* CuCaS2 [P4/mmm, #123]: revPBE (remark: doubtful) N(E) within ~0.2 eV of E_F 0.272 states/eV per atom
* CsCl-type PdBe: LDA N(E) within ~0.2 eV of E_F 0.400 states/eV per atom, polycrystalline shear modulus in the Voigt-Reuss-Hill approximation 75.02 GPa, Hill Young's modulus E_H 200.8 GPa, C11 280.4 GPa, C12 170.1 GPa, C44 92.20 GPa
* RbYS2 [R-3m], -0.8% biaxial strain in the (0001) plane: PBEsol lattice parameter along the a axis 3.986 Å, length of lattice vector c 22.78 Å, crystal density 3.790 g/cm³, average nearest-neighbour interatomic distance 2.868 Å, minimum distance from S to its nearest neighbors 2.735 Å, first-shell S bond distance (max.) 2.735 Å [measured: unstrained RbYS2 (R-3m): a = 4.044 Å (X-ray diffraction)]
* ScYN2 [P3m1, #156]: PET-OMAD-S (machine-learned potential) ΔH_f -1.79 eV atom⁻¹
* AgCo2Al [P4/mmm, #123]: LDA volume 12.2 Å^3/atom
* B11 AgTi, +3% biaxial strain in the (001) plane, other dimensions held: EAM (force field) strain-induced change in total energy 17.55 meV/atom, direction-averaged in-plane stress σ_ip (positive for tension) 4.796 GPa
* Pt2Ti [Cmmm, #65]: PBEsol elastic-constant Debye temperature T_D 345.6 K
* ZnSr2N2 [I4/mmm, #139], at 10 GPa: PBE+D4 calculated band-gap energy 0.58 eV
* α-quartz silicon(IV) oxide, -1.5% biaxial strain in the (0001) plane: HSE06@PBE calculated minimum vertical band gap 8.033 eV [measured: unstrained SiO2 (P42/mnm): optical gap 8.75 eV (single crystal, 290 K, optical absorption threshold)]
* alpha-titanium [P63/mmc, #194]: r²SCAN (remark: without LO-TO splitting) highest-frequency Γ mode without LO–TO splitting 172 cm⁻¹
* SrCd2As2 [P-3m1]: HSE06@PBE calculated band-gap energy 0.91 eV
* CaPd2Si2 [I4/mmm]: PBEsol N(E) within ~0.2 eV of E_F 0.528 states/eV per atom, direction-averaged Drude plasma frequency 5.276 eV, Drude plasma frequency for light polarized in the basal plane 5.199 eV, intraband plasma frequency ω_p (E ∥ c) 5.426 eV, direction-averaged ρλ 10.82 10⁻¹⁶ Ω m², ρλ figure of merit for basal-plane transport 10.42 10⁻¹⁶ Ω m²
* B6P (boron subphosphide) [R-3m, #166], +1.2% biaxial strain in the (0001) plane: PBEsol calculated band-gap energy 2.34 eV [measured: unstrained B6P (rhombohedral, R-3m): band gap 3.4 eV (298 K, indirect)]
* rutile SnO2 [P42/mnm], +1.5% biaxial strain in the (001) plane: PBEsol bulk modulus 171 GPa [measured: unstrained SnO2 (P42/mnm): bulk modulus 203 GPa (polycrystal, ultrasonic)]
* InAlN2 [R3m]: WC calculated band-gap energy 0.82 eV [measured: Al0.5In0.5N (alloy, wurtzite, P63mc): optical gap 2.56 eV (film, sputtered on sapphire, degenerate n-type 10^20-10^21 cm-3, Burstein-Moss shifted)]
* zincblende cadmium monosulfide: PBEsol (remark: without LO-TO splitting) highest-frequency Γ mode without LO–TO splitting 235 cm⁻¹ [measured: CdS (F-43m): highest zone-centre phonon 246 cm⁻¹ (film, 4.1 nm, 100 K, in situ resonant Raman)]
* InAuPdSb [P3m1, #156]: PBEsol wavenumber of the lowest-lying optical phonon at the Brillouin zone centre (negative if imaginary) 75.80 cm⁻¹, 300 K lattice-scattering resistivity in the basal plane 12.80 μΩ-cm, ρ_ph(300 K) along c 22.31 μΩ-cm, electron-phonon coupling constant λ 0.430, electron mean free path λ (300 K) 9.039 nm
* KF (potassium fluoride) [Fm-3m, #225], at 5 GPa: rSCAN volume 16.8 Å^3/atom [measured: KF (Fm-3m) at ambient pressure: volume 19.11 Å³/atom (diffraction)]
* Mg2BaP2 [P-3m1, #164]: PBE+D3(BJ) directionally averaged hole effective mass (harmonic mean) 0.340 m_e
* AlCuAg2 [I-4m2, #119]: PBEsol lattice parameter along the a axis 3.825 Å, length of lattice vector c 8.098 Å, crystal density 8.584 g/cm³, average nearest-neighbour interatomic distance 2.705 Å
* fcc metallic silver: PBEsol lattice parameter along the a axis 4.051 Å, crystal density 10.78 g/cm³, average nearest-neighbour interatomic distance 2.864 Å, average distance from Ag to its 12 nearest neighbors 2.864 Å [measured: a = 4.086 Å (fcc, 298 K), density 10524 kg/m³ (298 K, 99.9% Ag)]
* Al2Lu [Fd-3m, #227], on the lattice of YAl2: PBE+SOC N(E) within ~0.2 eV of E_F 0.588 states/eV per atom
* CsCl-type RuHf: PBE bulk modulus 197 GPa
* NbVCN [P3m1, #156]: r²SCAN N(E) within ~0.2 eV of E_F 0.506 states/eV per atom, average v_F 3.635 10⁵ m/s, direction-averaged Drude plasma frequency 4.417 eV, Drude plasma frequency for light polarized in the basal plane 4.459 eV, intraband plasma frequency ω_p (E ∥ c) 4.334 eV, direction-averaged ρλ 10.11 10⁻¹⁶ Ω m²